## ordered SrS₀.₅Te₀.₅ in R3̄m, no. 166
HSE06 results
calculated Eg^dir: 3.036 eV

## GaAl3N4 in P-43m, -0.75% biaxial strain in the (111) plane
r2SCAN results
calculated Eg^dir: 3.983 eV
experimental value: Al0.75Ga0.25N (alloy, wurtzite, P63mc): band gap 5.25 eV (film, 300 K, deep-UV photoluminescence)

## ordered Mg₀.₅Hg₀.₅Te in P3m1, no. 156, at 4 GPa
HSEsol results
calculated Eg^dir: 1.169 eV

## TlSbF4 in C2, -1% biaxial strain in the (001) plane
HISS results
calculated Eg^dir: 5.893 eV

## CaAg2SeTe in P3m1
HSE03 results
calculated Eg^dir: 1.059 eV

## Ti₂SnSe₆ in P3̄m1, no. 164
HSE06+D3(BJ) results
calculated Eg^dir: 0.694 eV
GH: 30.55 GPa
isotropic Young's modulus in the Voigt–Reuss–Hill (VRH) scheme: 74.80 GPa
elastic constant C11: 133.9 GPa
elastic constant C12: 30.19 GPa
elastic constant C13: 15.69 GPa

## Zn₃Cd₂In₂S₈ in F222, no. 22, -3.6% biaxial strain in the (001) plane, other dimensions held
LDA results
calculated Eg^dir: 1.371 eV

## CsZnI₃ in Cmc2₁, no. 36, at 1.5 GPa
LDA results
calculated Eg^dir: 2.734 eV

## ordered La₃CuSi₀.₅Ge₀.₅Se₇ in P3, no. 143, -3.6% uniaxial strain along [1-100]
r2SCAN0 results
calculated Eg^dir: 3.348 eV

## HP1-SiS₂, at 8 GPa
GLLB-SC results
calculated Eg^dir: 3.754 eV

## CsBaSbBr6 in P312
HSE06 results
calculated Eg^dir: 3.934 eV

## ordered SnS₀.₅Se₁.₅ in P1̄, no. 2
r2SCAN results
calculated Eg^dir: 0.831 eV

## ordered Ge₀.₆₂₅Si₀.₃₇₅ in P4̄3m, no. 215
HSE03 results
calculated Eg^dir: 0.923 eV

## ordered Mg₀.₇₅Zn₀.₂₅S₀.₅Te₀.₅ in Pmm2, no. 25
rSCAN results
calculated Eg^dir: 2.256 eV

## Cu₂InScO₄ in C2/m, no. 12, on the lattice of Cu2InAlO4
LDA results
calculated Eg^dir: 1.583 eV

## 6H-ZnS in P63mc, at 1.5 GPa
r2SCAN results
calculated Eg^dir: 2.813 eV
experimental value: ZnS (6H, P63mc) at ambient pressure: band gap 3.84 eV

## LuSbCl6 in C2
HSEsol results
calculated Eg^dir: 4.457 eV

## KLiPdO₂ in C2/m, no. 12
TPSS results
calculated Eg^dir: 1.837 eV

## KTe in Pbam, no. 55
DD-PBE0 results
calculated Eg^dir: 1.747 eV

## 8H-SiC in P63mc, +1.5% uniaxial strain along [1-100]
PBEsol results
calculated Eg^dir: 2.699 eV
experimental value: unstrained SiC (3C, F-43m): smallest direct gap 6.0 eV (298 K)

## InGa5AlP7 in R3m, on the lattice of InGa5AlAs7
TASK results
calculated Eg^dir: 1.780 eV

## Sr₂CdO₃ in Immm, no. 71, on the lattice of Ca2CdO3
r2SCAN results
calculated Eg^dir: 0.939 eV

## ferroelectric LiNbO3 in R3c, +2% biaxial strain in the (0001) plane, other dimensions held
LC-ωPBE results
calculated Eg^dir: 10.51 eV
experimental value: unstrained LiNbO3 (R3c): smallest direct gap 4.0 eV (single crystal, 298 K, direct transition)

## CdPSe3 in R-3
LDA results
calculated Eg^dir: 1.256 eV